hexagonal CaCdPb (P-62m, #189), +2% uniaxial strain parallel to [1-100] by LAK -> near-Fermi-level density of states (DOS, window half-width ≈ 0.2 eV) 0.142 states/eV per atom
tetragonal InLiS (P4/mmm, #123) by AM05 -> ΔE_f -0.57 eV/atom
Hf3SnS8, atomically thin sheet by r²SCAN -> theoretical min. direct gap 0.494 eV
hexagonal TaMoP2Cl2 (P-6m2, #187) by r2SCAN+rVV10 (remark: doubtful: it includes the strain energy of another functional's geometry) -> ΔE_f -0.49 eV/atom
rutile tin dioxide (P42/mnm, #136) by PW91 (remark: without LO-TO splitting) -> maximum zone-center phonon frequency (no LO-TO splitting) 694 cm⁻¹ [expt.: highest zone-centre phonon 773 cm⁻¹ (rutile (cassiterite), Raman)]
w-aluminum nitride, -2% uniaxial strain parallel to [0001] by MEAM (force field) -> strain-induced change in total energy 3.018 meV per atom, uniaxial stress (+ tensile, − compressive) -4.371 GPa
orthorhombic CdZn4SSe4 (Imm2, #44) by r²SCAN -> m_e* 0.13 m0
tetragonal Ni4MnGe3 (I4/mmm, #139) by GGA-PBE (remark: doubtful) -> volume per atom 12.3 Å3/atom
cubic Rb4SnS4 (P-43m, #215) by GGA-PBE (remark: without LO-TO splitting) -> maximum zone-center phonon frequency (no LO-TO splitting) 310 cm⁻¹
orthorhombic TaNbO4 (Cmmm, #65), under 8 GPa pressure by GGA-PBE -> near-Fermi-level density of states (DOS, window half-width ≈ 0.2 eV) 0.460 states/eV per atom
trigonal NiSiN2 (P3m1, #156) by GGA-PBEsol -> length of lattice vector a 2.898 angstrom, c-axis lattice parameter 5.351 angstrom, density ρ 4.899 g/cm³, ⟨d_NN⟩ 1.778 angstrom, smallest first-neighbour distance of silicon 1.733 angstrom, longest Si bond length in the first coordination shell 1.783 angstrom
rhombohedral GaBAsSb (R3m, #160) by PET-OMat-S (machine-learned potential) -> lowest zone-center optical phonon frequency (negative if imaginary) 66.66 cm⁻¹